Computed values

At the r2SCAN+D3(BJ)-ATM level, LaInOSe2 (space group Aem2) shows a formation energy of -2.07 eV per atom.
According to rVV10, Pb₄S₃SeTe₄ (space group P3m1) has a formation energy of -0.07 eV per atom.
According to BLYP, C₂Pb₅Si (space group R3m) has a formation energy of 0.85 eV per atom.
At the mBEEF level, Ge₆SiSn (space group P3m1) (remark: doubtful: it includes the strain energy of another functional's geometry) shows a formation energy of 0.07 eV per atom.
At the r2SCAN meta-GGA level, MgS₃Sn (space group Pnma) shows a formation energy of -0.82 eV per atom.
According to SevenNet-0+D3(BJ) (machine-learned potential), Ga₂N₄ZnZr (space group I4̄) has a formation energy of -0.71 eV per atom.
According to DFT (PBEsol), C₃GeSiSn₅ (space group Cm) has a formation energy of 0.68 eV per atom.
At the DFT (PBEsol) level, Cu3TaTe4 (space group P-43m) shows a formation energy of -0.22 eV per atom.
According to DFT (PBEsol), As₃Mg₂PPbSi (space group P1) has a formation energy of -0.20 eV per atom.
At the r2SCAN meta-GGA level, hexagonal lanthanum oxide (space group P3̄m1) shows a formation energy of -3.76 eV per atom. As measured, La2O3 (P-3m1) has a formation enthalpy of -1793.7 kJ/mol (A-type hexagonal).
At the RPA@r2SCAN level, NiSi2 (space group Fm-3m) shows a formation energy of -0.22 eV per atom. Experiment gives it a formation enthalpy of -86.5 kJ/mol (298 K).
According to DFT (PBEsol), Si₂TiV (space group Immm) has a formation energy of -0.50 eV per atom.
According to DFT (PBEsol), CsHI₂ (space group I4/mcm) has a formation energy of -0.98 eV per atom.
According to MACE-MPA-0 (machine-learned potential), Mn₃Mo₂Nb₃Ta₃W (space group Imm2) has a formation energy of -0.12 eV per atom.
At the RPA@r2SCAN level, Pd₃Zr (space group Pm3̄m) shows a formation energy of -0.84 eV per atom. Experiment gives Pd3Zr (P63/mmc) a formation enthalpy of -337.6 kJ/mol (powder, direct synthesis calorimetry).
According to DFT-LDA, BaSb₂Te₄ (space group R3̄m) has a formation energy of -0.55 eV per atom.
At the SOGGA level, TiSi (titanium monosilicide) (space group Cmcm) shows a formation energy of -0.91 eV per atom. Experiment gives TiSi (orthorhombic, Pnma) a formation enthalpy of -39.2 kcal/mol.
According to SevenNet-0 (machine-learned potential), BrClH₂O₂Rb₄ (space group Pm) has a formation energy of -1.58 eV per atom.
At the DFT (PBEsol) level, CdMgTe₅Zn₃ (space group R3m) shows a formation energy of -0.46 eV per atom.
At the DFT-LDA level, Mo₃Ta₂Ti (space group P4/mmm) (remark: doubtful: it includes the strain energy of another functional's geometry) shows a formation energy of -0.12 eV per atom.
According to DFT (PBEsol), K3AgAu2Cl6 (space group C2/m) has a formation energy of -1.11 eV per atom.
According to PET-OMAD-S (machine-learned potential), IrNbZr₂ (space group Ama2) has a formation energy of -0.44 eV per atom.
At the DFT-LDA level, BiO₄Sc (space group P2/c) (remark: doubtful: it includes the strain energy of another functional's geometry) shows a formation energy of -2.33 eV per atom.
According to HSE06 hybrid DFT, IrLiPbZr (space group F4̄3m) has a formation energy of -0.69 eV per atom.